Simulation summary

We ran GW (G0W0@PBE) on 2H-NbLiS2 (-3.6% uniaxial strain along [11-20]) and found that its calculated band gap is 1.10 eV.
When Mo2SSe3 in Imm2 is calculated with GFN1-xTB (tight binding) (remark: doubtful: it relaxed to a cell whose proportions differ from the given one's by over 8%), the hole mass (harmonic mean over directions) is 1.319 m_e.
When LiNa2F3 in P-3m1 (+2% biaxial strain in the (0001) plane, other dimensions held) is calculated with PET-OMAD-S (machine-learned potential), the lowest optical phonon at the zone centre (negative if imaginary) is 84.00 cm⁻¹.
We ran WC on NaCl-type SnP and found that its volume is 21.1 Å³ per atom.
When GaAl2YN4 in I4/mmm is calculated with PET-OMAD-S (machine-learned potential), the lowest optical phonon at the zone centre (negative if imaginary) is -218.4 cm⁻¹.
We ran DFT-PBE on Nb2TaB2 in P4/mbm (+4.5% biaxial strain in the (001) plane) and found that its volume is 13.5 Å³ per atom.
We ran DFT-PBE on spinel Cr2CuS4 (at 5 GPa) and found that its net magnetic moment is 0.72 μB per atom. Experiment gives Cr2CuS4 (spinel, Fd-3m) at ambient pressure a saturation moment per atom of 0.657 μB (4.5 K).
We ran DFT-PBE on zinc blende GaN in F-43m and found that its volume is 11.8 Å³ per atom. As measured, GaN (P63mc) has a volume of 11.52 Å³/atom (diffraction).
When Nb2Pd3Se8 in Pbam is calculated with DFT-PBE, the lattice constant a is 11.22 Å, the lattice constant b is 15.56 Å, the lattice constant c is 3.612 Å, the density is 5.985 g/cm³ and the mean distance to the nearest neighbour is 2.493 Å.
We ran CHGNet 0.3.0 (machine-learned potential) on cubic SrCsBr3 in Pm-3m and found that its shear modulus (Hill average) is 4.04 GPa, its Young's modulus (Hill average) is 11.01 GPa, its elastic constant C11 is 27.90 GPa, its elastic constant C12 is 5.93 GPa, its elastic constant C44 is 1.75 GPa and its Poisson's ratio (Hill average) is 0.362.
When rock salt ZrC in Fm-3m is calculated with optB86b-vdW, the volume is 12.9 Å³ per atom. Experiment gives it a volume of 12.98 Å³/atom (298 K, diffraction).
We ran optB88-vdW on AgZr in R-3m (remark: doubtful: it includes the strain energy of another functional's geometry) and found that its energy relative to the P4/nmm structure is 204.8 meV/atom.
We ran MACE-MPA-0 (machine-learned potential) on AgInO in P4/mmm and found that its shear modulus (Hill average) is 6.69 GPa, its Young's modulus (Hill average) is 19.53 GPa, its elastic constant C11 is 94.59 GPa, its elastic constant C12 is 75.33 GPa, its elastic constant C13 is 67.60 GPa and its elastic constant C33 is 143.6 GPa.
When Si4Ge3Sn in Pmm2 is calculated with LAK, the volume is 23.5 Å³ per atom.
When CoRbSiO4 in Pnma is calculated with DFT-r2SCAN, the net magnetic moment is 0.00 μB per atom.
When GeSiS4 in I-4 (+3% uniaxial strain along [001]) is calculated with PBE0@PBE, the calculated smallest direct gap is 4.314 eV.
When ZrHfO4 in P-4m2 is calculated with DFT-PBE (remark: without LO-TO splitting), the highest zone-center phonon frequency is 642 cm⁻¹.
We ran DFT-PBEsol on Sn2GeSiO8 in C2 and found that its volume is 15.8 Å³ per atom.
We ran revPBE on SiTi in Fm-3m and found that its volume is 16.8 Å³ per atom.
We ran DFT-PBEsol on NiPdCoMn in Pmm2 and found that its lattice constant a is 2.635 Å, its lattice constant b is 3.557 Å, its lattice constant c is 5.200 Å, its density is 9.506 g/cm³, its mean distance to the nearest neighbour is 2.460 Å and its shortest distance from Mn to its first shell of neighbours is 2.411 Å.
When Co8Ta3Mo in P3m1 is calculated with MS2, the density of states within about 0.4 eV of the Fermi level is 1.275 states/eV per atom.
When GaAlPAs in R3m (+0.5% biaxial strain in the (11-20) plane) is calculated with DFT-PBEsol, the energy relative to the unstrained cell is 0.514 meV/atom and the mean in-plane stress, positive in tension is 0.828 GPa.
We ran DFT-r2SCAN on TaMo2N3 in P-3m1 and found that its volume is 10.4 Å³ per atom.
We ran DFT-PBE on rutile VO2 (no spin) and found that its lattice constant a is 4.615 Å, its lattice constant c is 2.779 Å, its density is 4.654 g/cm³ and its mean distance to the nearest neighbour is 1.912 Å. Measurements on VO2 (C4 (rutile type), P42/mnm) find a density of 4.65 g/cm³. Measurements on VO2 (tetragonal, P42/mnm) find a = 4.549 Å.